## Sc2GaAlN4 (No. 160)
mBJ results
directional harmonic mean hole mass ⟨1/mh*⟩⁻¹: 0.840 m_0

## LiNbO2 (P63/mmc), -3.6% uniaxial strain along [0001]
CHGNet 0.3.0 (machine-learned potential) results
E(ε) − E(0): 4.329 meV per atom
uniaxial stress (tension positive): -4.198 GPa

## HoAgS2 (No. 141), lattice parameters set to HoAgSe2 values
r2SCAN meta-GGA results
net magnetization: 1.00 Bohr magnetons per atom

## Hg2STe (No. 160), -0.75% strain applied along the [11-20] axis
optB88-vdW results
volume: 32.2 Å³/atom

## Mg2SnGeO6 (No. 146)
DFT (PBE) results
remark: doubtful
directional harmonic mean hole mass ⟨1/mh*⟩⁻¹: 2.087 m_0

## W2MoO9 (No. 65), +1.2% strain applied along the [010] axis
DFT (PBEsol) results
volume: 15.2 Å³/atom

## KNaMg2As2 (No. 99), +1.5% isotropic strain within the (100) plane
TPSS results
computed energy gap: 1.07 eV

## LuRh2InBi (No. 107)
DFT-LDA results
DOS within ~0.2 eV of EF: 0.446 states/eV per atom

## Ga3AlAs3P (No. 38)
DFT-LDA results
remark: doubtful: it includes the strain energy of another functional's geometry
formation energy per atom: -0.36 eV per atom

## Ti2SiPb (No. 187), -1.5% isotropic strain within the (0001) plane
DFT (PBEsol) results
unit-cell edge length a: 3.419 angstrom
unit cell dimension c: 7.476 angstrom
density: 7.262 g/cc
average nearest-neighbor distance: 2.612 angstrom
distance from titanium to the closest atom in its first coordination shell: 2.494 angstrom
d_max from Ti to its first coordination shell: 2.494 angstrom

## Sr3Si2P4 (No. 15)
r2SCAN meta-GGA results
volume: 25.1 Å³/atom

## AsSbNP (No. 156), lattice parameters set to InSbNP values
PBE+D3(BJ) results
average nearest-neighbor distance: 2.331 angstrom
average As-site bond length (3 nearest neighbors): 2.096 angstrom

## RuPd2NiGe2 (No. 115), -0.5% isotropic strain within the (001) plane
DFT (PBEsol) results
unit-cell edge length a: 3.616 angstrom
unit cell dimension c: 6.447 angstrom
density: 10.20 g/cc
average nearest-neighbor distance: 2.429 angstrom
distance from ruthenium to the closest atom in its first coordination shell: 2.423 angstrom
d_max from Ru to its first coordination shell: 2.557 angstrom

## Cd3HgZnSe5 (No. 1), 33% unlike-species pairs, Cm ordering
HSE06 hybrid DFT results
computed energy gap: 1.20 eV

## copper monoxide (CuO) (No. 131)
r2SCAN+rVV10 results
DOS within ~0.2 eV of EF: 0.531 states/eV per atom
avg. Fermi velocity vF: 3.124 10⁵ m/s

## BaTiO3 (Amm2)
GW (G₀W₀@LDA) results
computed lowest direct band-gap energy E_dir: 4.646 eV
measured: BaTiO3 (tetragonal, P4mm): smallest direct gap 3.05 eV (single crystal, 298 K, from k^2 extrapolation, optical absorption edge)

## pyrite-type iridium(IV) oxide, +2% biaxial (111) strain at constant perpendicular cell length
PET-OMat-S (machine-learned potential) results
remark: without LO-TO splitting
highest-frequency Γ mode without LO–TO splitting: 634 cm^-1
measured: unstrained IrO2 (rutile, P42/mnm): highest zone-centre phonon 752 cm⁻¹ (Raman scattering)

## Al3As2Sb (No. 156), +1.5% strain applied along the [0001] axis
PW91 results
computed energy gap: 0.59 eV

## AuCuO4Cl2, sheet
DFT (PBE) results
E_vac − E_CBM: 5.96 eV

## HfZr3O8 (Pmm2), +2.25% shear strain between [100] and [010]
SevenNet-0 (machine-learned potential) results
E(ε) − E(0): 2.644 meV per atom
shear stress τ: 3.240 GPa

## willemite-II Si3N4 (I-43d), -0.5% biaxial strain in the (111) plane
SCAN results
computed lowest direct band-gap energy E_dir: 4.916 eV
measured: unstrained Si3N4 (Fd-3m): band gap 5.05 eV

## MnFeGe (No. 194), -1% isotropic strain within the (0001) plane
LAK results
DOS within ~0.2 eV of EF: 0.990 states/eV per atom
DOS spin polarization near EF: -67.31 %
maximum site-projected spin moment: 3.277 μ_B

## SrAl2HfO6 (No. 121)
r2SCAN meta-GGA results
volume: 10.1 Å³/atom

## SrMgBr4 (No. 123)
DFT (PBE) results
computed lowest direct band-gap energy E_dir: 2.026 eV